crystal & space group & system & functional & computed bandgap energy [eV] & lab value \\
\hline
Mo8Pd & I4/mmm & lattice parameters set to Nb8Pd values & r2SCAN & 0.0 & - \\
ZrPtNiZn & I-4m2 & - & WC & 0.0 & - \\
Ba6Sr2MgCa3 & Imm2 & - & optB88-vdW & 0.0 & - \\
Ca2Cu3Si & R-3m & - & HSE06 & 0.0 & - \\
TeO3 & R-3c & +1.6% uniaxial strain along [0001] & evGW@r2SCAN & 3.9 & unstrained TeO3 (VF3-type rhombohedral (phase I, beta-TeO3), R-3c): band gap 3.25 eV (powder) \\
BeZn3Se2Te2 & Pmm2 & - & vdW-DF-cx & 1.3 & - \\
In3GaSe2S2 & Cm & - & optB88-vdW & 1.2 & - \\
Hf5Ga2C3 & R-3m & under 8 GPa & HSE06 & 0.0 & - \\
Ba4Si3GeO12 & P1 & - & HSE06 & 5.9 & - \\
PdPb2 & I4/mcm & - & HSE12s & 0.0 & band gap 0 eV (a metal, no gap) \\
W2N & R-3m & at 8 GPa & HISS+SOC & 0.0 & - \\
VMo2TaS8 & Pmm2 & - & mBEEF & 0.0 & - \\